Simulation summary

At the rVV10 level, rhombohedral HgCd₄STe₄ (R3m, no. 160) (remark: doubtful: it includes the strain energy of another functional's geometry) shows a formation energy per atom of -0.3 eV per atom.
According to r2SCAN+D3(BJ), trigonal TiAs₂O₆F₂ (P-3, no. 147) has an average volume per atom of 14 Å^3/atom.
According to HSE06, tetragonal IrTi₂ (I4/mmm, no. 139) has an average volume per atom of 15 Å^3/atom.
According to HISS, tetragonal Cd₃ZnBa (I4mm, no. 107) has a density of states within about 0.2 eV of the Fermi energy of 0.596 states/eV per atom.
According to r²SCAN, rhombohedral AlGa₄P₃As₂ (R3m, no. 160) has a computed energy gap of 1.6 eV.
At the PBEsol level, Al5P2Sb3 (C2) shows a mh* (harmonic average over directions) of 0.297 m_e, a G_VRH of 34.57 GPa, a Young's modulus (Voigt–Reuss–Hill average) of 88.09 GPa, a maximum phonon frequency at Γ (simulation cell) of 407.9 cm-1, a Hill-averaged Poisson ratio of 0.274 and an estimated Vickers hardness (empirical correlation) of 5.220 GPa.
At the r²SCAN level, monoclinic Ga₅N₂PAs₂ (Cm, no. 8) shows an average volume per atom of 17 Å^3/atom.
According to r²SCAN, trigonal InNiAu₂Cu (P3m1, no. 156) (with the lattice vectors of CuAu₂AgIn) has a lowest q = 0 optical phonon frequency ν_opt (minus sign if imaginary) of 42.31 cm-1.
According to r2SCAN+D3(BJ)-ATM, trigonal CaMgO₂ (calcium magnesium dioxide) (P3₁21, no. 152) has a formation energy per atom of -2.9 eV per atom.
At the HSE06 level, Co2NiGe2 (R3m) (+1.6% uniaxial strain along [11-20]) shows a density of states within about 0.2 eV of the Fermi energy of 0.340 states/eV per atom, a strain energy of 1.740 meV/atom and a σ (uniaxial, tension positive) of 2.927 GPa.
According to LDA, tetragonal AlZn₃Ni₄ (I4/mmm, no. 139) has an average volume per atom of 11 Å^3/atom.
According to HSE06, monoclinic HfGe (P2₁/m, no. 11) has a computed energy gap of 0.0 eV. As measured, HfGe (Pnma) has a band gap of 0 eV (metallic, no gap).
According to HSE06, monoclinic Ca₂SbN₃ (C2/c, no. 15) has an average nearest-neighbor distance around Sb (CN = 5) of 2.114 Å.
According to PBEsol, cubic NbGaBa₂O₆ (Fm-3m, no. 225) has an average volume per atom of 13 Å^3/atom.
At the PBEsol level, hexagonal ZnMgSSe (P6₃mc, no. 186) (at p = 1 GPa) (remark: without LO-TO splitting) shows an ω_max(Γ) of 363 cm-1.
According to PBEsol+D3(BJ), tetragonal Zn₄CsP₃ (P4/mmm, no. 123) (uniaxially strained by -1.2% along [001]) has a strain energy of 0.470 meV/atom and a σ (uniaxial, tension positive) of -0.579 GPa.